DFT results

DFT-PBE run on YFe2Sb2 (space group I4/mmm) finished: ΔHf = -0.22 eV atom⁻¹
rigid-ion Morse (force field) run on ScAl3O6 (space group Cm), +3.6% biaxial strain in the (100) plane finished: V/N = 10.1 A^3/atom
PW91 run on GaTe, 2D sheet, +1.5% uniaxial strain in its plane, at right angles to a shortest lattice vector finished: EA = 4.01 eV
DFT-PBE run on GaAlAsSb (space group P3m1), +0.5% uniaxial strain along [1-100] finished: average lateral strain = -0.152 %
PET-MAD-S 1.6 (machine-learned potential) run on ordered Hg0.5Zn0.5Te (space group R3m), +2.4% biaxial strain in the (0001) plane finished: lowest ω_opt(Γ) (< 0 if imaginary) = 30.69 cm⁻¹
DFT (LDA) run on ZrWSiN (space group R3m), at 5 GPa finished: V/N = 13.4 A^3/atom
DFT-PBEsol run on GeSiN2O (space group P21), -1.2% biaxial strain in the (001) plane finished: CBM effective mass = 0.43 mₑ
rev-vdW-DF2 run on VMoSeTe3 (space group P3m1) finished: V/N = 23.9 A^3/atom
PET-OMat-S (machine-learned potential) run on NiAs-type MnTe, -3% uniaxial strain along [0001] (remark: doubtful: it relaxed to a cell whose proportions differ from the given one's by over 8%) finished: E(ε) − E(0) = 3.720 meV atom⁻¹, uniaxial tensile stress (negative in compression) = -1.947 GPa
DFT-r2SCAN run on Sn2Si4C3Ge3 (space group Cm) finished: density of electronic states g(E) within roughly 0.4 eV on either side of the Fermi level = 0.137 states/eV per atom
DFT-PBE run on ordered Si0.25Ge1.75Mo (space group Pm), -0.5% biaxial strain in the (001) plane finished: computed E_gap = 0.00 eV
MACE-MPA-0 (machine-learned potential) run on ScTiO3 (space group Pm-3m), at 4 GPa finished: lowest ω_opt(Γ) (< 0 if imaginary) = -282.1 cm⁻¹
BLYP run on FeCoZnSi (space group F-43m) finished: D(EF) = 1.304 states/eV per atom, mean Fermi velocity ⟨vF⟩ = 1.924 10⁵ m/s, near-EF spin polarization = -71.25 %, maximum site-projected spin moment = 2.521 Bohr magnetons
DFT (LDA) run on NbW3S2Se6 (space group P3m1), +3.6% biaxial strain in the (0001) plane finished: computed E_gap = 0.00 eV
PET-OMat-S (machine-learned potential) run on LaScFe4 (space group F-43m), +1% uniaxial strain along [001] finished: V/N = 16.0 A^3/atom
SevenNet-0 (machine-learned potential) run on WGeSi (space group Amm2) finished: ΔHf = -0.20 eV atom⁻¹
DFT (LDA) run on cubic HfO2 (space group Fm-3m) finished: ΔHf = -3.96 eV atom⁻¹ [experimental value: HfO2 (phase not stated): formation enthalpy = -1114 kJ/mol, or -3.849 eV/atom (298 K)]
DFT-PBE run on Na2PtO6 (space group R-3) (remark: doubtful) finished: hole effective mass (harmonic mean over directions) = 2.444 mₑ
DFT (LDA) run on MoRu (space group P-6m2), +0.8% biaxial strain in the (0001) plane finished: computed E_gap = 0.00 eV [experimental value: unstrained Mo0.5Ru0.5 (alloy): band gap = 0 eV (a metal, no gap)]
GW (G₀W₀@PBEsol) run on InB3N4 (space group P-6m2) finished: computed E_gap = 1.25 eV
EAM (force field) run on bcc W finished: V/N = 15.8 A^3/atom [experimental value: volume = 15.85 Å³/atom (298 K, diffraction)]
PET-MAD-S 1.6 (machine-learned potential) run on SnGeSi4 (space group Imm2) (remark: without LO-TO splitting) finished: highest Γ-point phonon frequency = 467 cm⁻¹
MACE-MPA-0 (machine-learned potential) run on HfNb5N6 (space group P-31m) finished: ΔHf = -1.07 eV atom⁻¹
MACE-MPA-0 (machine-learned potential) run on NbPtAl2 (space group I-4m2) finished: VRH shear modulus G = 57.66 GPa, E_VRH = 156.9 GPa, elastic stiffness c11 = 226.4 GPa, elastic stiffness c12 = 181.2 GPa, elastic stiffness c13 = 151.4 GPa, elastic stiffness c33 = 271.0 GPa
DFT-PBE run on VW2CN2 (space group Cm) finished: V/N = 9.8 A^3/atom
DFT-PBE run on TaSbO5 (space group P2/m) finished: shortest bond length from O to its first coordination sphere = 1.898 Å, first-shell O bond distance (max.) = 2.215 Å
DFT-r2SCAN run on Pb2HfTiO6 (space group Fm-3m), +2.4% uniaxial strain along [110] (remark: doubtful) finished: hole effective mass (harmonic mean over directions) = 0.475 mₑ
DFT (LDA) run on Na2Pt (space group P63/mmc), +1% biaxial strain in the (10-10) plane finished: lowest ω_opt(Γ) (< 0 if imaginary) = -51.20 cm⁻¹
MACE-MPA-0 (machine-learned potential) run on Ga2AlAs3 (space group P3m1) finished: V/N = 23.5 A^3/atom
DFT (LDA) run on ZnB2CSi (space group Pmn21), at 6 GPa finished: V/N = 10.8 A^3/atom
SCAN run on HfSSe, 2D sheet, -1.6% uniaxial strain along a shortest lattice vector finished: EA = 5.05 eV
DFT-PBE run on BiVO4 (space group P2/m) (remark: doubtful: the gap is so narrow that the bands may be crossed or inverted) finished: computed Eg^dir = 0.227 eV